First-principles data

Ni3Ag3Al2 (R3m) (at 20 GPa) was studied in PBEsol, where its volume per atom equals 12.3 A^3/atom.

Within PBEsol, tetragonal Fe4Co3Pt (P4/mmm) is found to have a volume per atom of 11.7 A^3/atom.

Within PBEsol, rhombohedral LiSr3IrO6 (R-3c) (-0.5% (0001) biaxial strain) is found to have a volume per atom of 13.3 A^3/atom.

orthorhombic Si2CN4 (Aea2) (+2.4% (001) biaxial strain) was studied in PBEsol, where its volume per atom equals 13.9 A^3/atom.

Lu3Pt2CoBi3 (Imm2) was studied in PBEsol, where its volume per atom equals 22.7 A^3/atom.

monoclinic LaPb2TaO6 (C2/m) (+3% (001) biaxial strain) was studied in MACE-MPA-0 (machine-learned potential), where its volume per atom equals 16.1 A^3/atom.

PtNi4Si5 (P4/mmm) was studied in PBE, where its volume per atom equals 12.1 A^3/atom.

Within SevenNet-l3i5 (machine-learned potential), A-type Sc2O3 is found to have a volume per atom of 11.3 A^3/atom. Experimentally, Sc2O3 (Ia-3) has a volume of 11.92 Å³/atom (diffraction).

CaMgTe4 (P21/c) was studied in PET-OMAD-S (machine-learned potential), where its volume per atom equals 31.4 A^3/atom.

monoclinic CdMnTe2 (Cm) was studied in PBE+U, where its volume per atom equals 35.0 A^3/atom.

Within PBE, tetragonal La2FeAlO6 (P4/mmm) (at a pressure of 10 GPa) is found to have a volume per atom of 10.8 A^3/atom.

Within PBE, orthorhombic ZrSi2 (Fddd) is found to have a volume per atom of 16.7 A^3/atom. Experiment gives ZrSi2 (Cmcm) a volume of 16.71 Å³/atom (diffraction).

Within PBEsol, trigonal In3Ga2AlP6 (P3m1) is found to have a volume per atom of 22.7 A^3/atom.

Within LDA, In3BP4 (P-43m) is found to have a volume per atom of 20.6 A^3/atom.

trigonal S (P3121) was studied in r²SCAN, where its volume per atom equals 26.9 A^3/atom. As measured, S (Fddd) has a volume of 25.52 Å³/atom (diffraction).

monoclinic ordered PbS0.875Se0.125 (P2/m) (+0.75% (001) biaxial strain) was studied in PBEsol, where its volume per atom equals 26.2 A^3/atom.

Within PBE, orthorhombic TaMo (Cmmm) is found to have a volume per atom of 16.9 A^3/atom.

monoclinic Cs2KCoO3 (P21/c) was studied in PBE+U, where its volume per atom equals 23.0 A^3/atom.

tetragonal La2HgGeO6 (P4/mmm) was studied in MACE-MPA-0 (machine-learned potential), where its volume per atom equals 13.8 A^3/atom.

Within PBE, ScIn7N8 (C2/m) is found to have a volume per atom of 12.9 A^3/atom.

Within PBEsol, tetragonal ordered Sc0.5In0.5N (P4/mmm) (ε_[110] = +3.6%, uniaxial) is found to have a volume per atom of 12.1 A^3/atom.

orthorhombic ordered Hf0.5Ti0.5O2 (Pmmm) (ε_[100] = -1.2%, uniaxial) was studied in PBEsol, where its volume per atom equals 11.4 A^3/atom.

tetragonal Cu2PbNP (P4/mmm) (at a pressure of 2 GPa) was studied in WC, where its volume per atom equals 15.4 A^3/atom.

rhombohedral Al4HfZrC5 (R3m) (-1.5% (0001) biaxial strain) was studied in PBEsol, where its volume per atom equals 11.5 A^3/atom.

Within LDA, orthorhombic tridymite (SiO2) (C2221) (ε_[100] = +2.4%, uniaxial) is found to have a volume per atom of 13.5 A^3/atom. As measured, unstrained SiO2 (C2221) has a volume of 15.08 Å³/atom (diffraction).

wurtzite SiC (-0.75% (0001) biaxial strain) was studied in EDIP (force field), where its volume per atom equals 10.3 A^3/atom. In experiments on unstrained SiC (P63mc), the volume is 10.34 Å³/atom (diffraction).

Within PBEsol, rhombohedral Zn3InScO6 (R3m) is found to have a volume per atom of 12.4 A^3/atom.

Within PET-OMat-S (machine-learned potential), In7AlP3Sb5 (P3m1) is found to have a volume per atom of 31.8 A^3/atom.

V2AlC MAX phase (P63/mmc) (+1.2% uniaxial strain along [11-20]) was studied in PBEsol, where its volume per atom equals 11.8 A^3/atom.

Within r2SCAN+rVV10, L12 SnPt3 is found to have a volume per atom of 16.2 A^3/atom. In the lab, it shows a volume of 16.00 Å³/atom (diffraction).

tetragonal HfGeO4 (P-4m2) (at a pressure of 20 GPa) was studied in AM05, where its volume per atom equals 9.5 A^3/atom. In the lab, HfGeO4 (I41/a) at ambient pressure shows a volume of 10.34 Å³/atom (diffraction).

Within r²SCAN, CoSb3 skutterudite is found to have a volume per atom of 23.2 A^3/atom. In the lab, it shows a volume of 23.69 Å³/atom (diffraction).